{"formula": "TaNbMo2Co8 intermetallic", "sg": "P3m1", "case": "under uniaxial strain of +1% in the [1-100] direction", "xc": "DFT (PBEsol)", "calculated band gap [eV]": 0.00}
{"formula": "Ge5Si2Sn5", "sg": "Cm", "case": "shear strain of +3.6% between the [100] and [010] directions", "xc": "DFT (PBE)", "calculated band gap [eV]": 0.00}
{"formula": "CdI2-type Se2Sn", "case": "(0001) in-plane biaxial strain of -1.5%", "observed": "unstrained Se2Sn (P-3m1): band gap = 1.02 eV", "xc": "PBEsol0", "calculated band gap [eV]": 1.62}
{"formula": "Ge5Si9", "sg": "Cm", "xc": "HSE06@PBE", "calculated band gap [eV]": 1.08}
{"formula": "AlGa3N4 (aluminum gallium nitride)", "sg": "P-43m", "observed": "AlGa3N4 (alloy, P63mc): band gap = 3.95 eV (film, 106 nm, 300 K, spectroscopic ellipsometry)", "xc": "GW (G0W0@PBE)", "calculated band gap [eV]": 3.45}
{"formula": "ScTaO4 (scandium tantalum oxide)", "sg": "P-4m2", "xc": "GW (G0W0@PBE)", "calculated band gap [eV]": 3.80}
{"formula": "HgMnTe2 (mercury manganese telluride)", "sg": "Pmmm", "xc": "HSE03", "calculated band gap [eV]": 0.00}
{"formula": "Ge2Bi2Se5", "sg": "Cm", "xc": "GLLB-SC", "calculated band gap [eV]": 0.88}
{"formula": "TaNbP2 (tantalum niobium phosphide)", "sg": "Cc", "xc": "HSEsol", "remark": "doubtful: the step to a band edge, which was taken from another method's bands, may not hold here", "calculated band gap [eV]": 0.00}
{"formula": "rhombohedral Al4C3", "sg": "R-3m", "case": "under uniaxial strain of +3% in the [0001] direction", "observed": "unstrained Al4C3 (R-3m): band gap = 3.0 eV (approximate value)", "xc": "DFT (PBEsol)", "calculated band gap [eV]": 1.16}
{"formula": "CdTe", "sg": "P6422", "observed": "CdTe (F-43m): band gap = 1.47 eV (direct)", "xc": "r2SCAN meta-GGA", "calculated band gap [eV]": 0.51}
{"formula": "Al6AsSb5", "sg": "Pm", "case": "under uniaxial strain of +3% in the [100] direction", "xc": "HSE06@PBE", "calculated band gap [eV]": 1.22}
{"formula": "GaInNSb", "sg": "P4/mmm", "xc": "DFT-LDA", "calculated band gap [eV]": 0.00}
{"formula": "TiIrGe2 (titanium iridium germanide)", "sg": "Pmn2_1", "case": "at the lattice parameters of TiNiGe2", "xc": "SCAN", "calculated band gap [eV]": 0.00}
{"formula": "Ag5NBr2", "sg": "R-3m", "xc": "r2SCAN meta-GGA", "calculated band gap [eV]": 0.00}
{"formula": "2H-WSe2", "sg": "P63/mmc", "case": "-4.5% biaxial strain in the (0001) plane, other dimensions held", "observed": "unstrained WSe2 (2H, P63/mmc): band gap = 1.2 eV", "xc": "r²SCAN+rVV10", "calculated band gap [eV]": 1.03}
{"formula": "TiMn4Al8 intermetallic", "sg": "I4/mmm", "case": "shear strain of +6.75% between the [110] and [001] directions", "xc": "DFT (PBE)", "calculated band gap [eV]": 0.00}
{"formula": "La2O3 (lanthanum oxide)", "sg": "P-4m2", "observed": "La2O3 (hexagonal, P-3m1): band gap = 5.8 eV", "xc": "HSE06 hybrid DFT", "calculated band gap [eV]": 3.56}
{"formula": "WMoTe4 (tungsten molybdenum telluride)", "case": "isolated sheet", "xc": "DFT (PBE)", "calculated band gap [eV]": 1.07}
{"formula": "matlockite-type BaBrF", "sg": "P4/nmm", "case": "under uniaxial strain of -1.2% in the [110] direction", "observed": "unstrained BaBrF (P4/nmm): band gap = 8.3 eV (excitation spectrum threshold)", "xc": "TPSS", "calculated band gap [eV]": 4.90}
{"formula": "Na3LiS4 (sodium lithium sulfide)", "sg": "P3m1", "xc": "DFT (PBEsol)", "calculated band gap [eV]": 1.14}
{"formula": "ZrSnTe4 (zirconium tin telluride)", "case": "isolated sheet, -0.8% in-plane biaxial strain", "xc": "DFT (PBE)", "calculated band gap [eV]": 0.00}
{"formula": "Al5InN5Sb", "sg": "P3m1", "case": "(0001) in-plane biaxial strain of -1%", "xc": "PBE+D3(BJ)", "calculated band gap [eV]": 0.00}
{"formula": "AsGaInSb", "sg": "R3m", "case": "(0001) in-plane biaxial strain of -1%", "xc": "r2SCAN meta-GGA", "calculated band gap [eV]": 0.00}